First-principles data

At the DFT (LDA) level, tetragonal Mg2ZnO3 (I4/mmm, tetragonal) (+3% shear strain between [001] and [110]) shows a strain energy of 3.363 meV/atom and a shear component of the stress tensor of 3.846 GPa. At the DFT (PBE) level, rhombohedral HfZr2Nb2N5 (R3m, rhombohedral) (at 4 GPa) shows a volume per atom of 11.3 Å³ per atom. According to PBE+U, monoclinic LiCrP2O7 (P2_1, monoclinic) has an enthalpy of formation of -2.69 eV atom⁻¹. In experiments on unstrained K4CdP2 (R-3m), a = 5.681 Å (single crystal, single-crystal X-ray diffraction). According to DFT (r2SCAN), rhombohedral K4CdP2 (R-3m, rhombohedral) (-1.6% uniaxial strain along [11-20]) has a length of lattice vector a of 5.684 Å, a c-axis length of 27.15 Å, a mass per unit volume of 2.193 g/cm³, an avg. NN distance r_NN of 2.907 Å, a shortest K nearest-neighbour distance of 3.239 Å and a largest K–ligand distance in the first coordination shell of 3.960 Å. According to DFT (PBE), rhombohedral PbB2SnO6 (R-3, rhombohedral) has a theoretical direct band gap of 3.933 eV. At the rev-vdW-DF2 level, tetragonal Pb2TiTaO6 (P4/mmm, tetragonal) shows a mass per unit volume of 9.493 g/cm³, an avg. NN distance r_NN of 2.147 Å, a length of lattice vector a of 4.009 Å, a c-axis length of 8.044 Å and a mean Ti-site bond distance (CN = 5) of 2.006 Å. At the DFT (PBE) level, hexagonal MgBa6Sc (P-6m2, hexagonal) shows a volume per atom of 49.7 Å³ per atom. According to DFT (PBEsol), orthorhombic Cr2GeO4F2 (Pnma, orthorhombic) (on the lattice of V2GeO4F2) has an electron effective mass of 1.40 m_e. According to DFT (PBEsol), trigonal TiSiC2 (P3m1, trigonal) (remark: doubtful) has an electron effective mass of 0.77 m_e. According to DFT (PBEsol), Si4C3 (R-3m) has an enthalpy of formation of 0.42 eV atom⁻¹. According to PBE+D3(BJ), orthorhombic Ga2AlNP2 (Imm2, orthorhombic) (at 20 GPa) (remark: without LO-TO splitting) has a highest phonon wavenumber at q = 0 (without LO–TO splitting) of 723 cm-1. At the PBE+D3(BJ) level, ZrSnS2Se2 (Pm) (+1.2% biaxial strain in the (100) plane) shows a volume per atom of 24.2 Å³ per atom.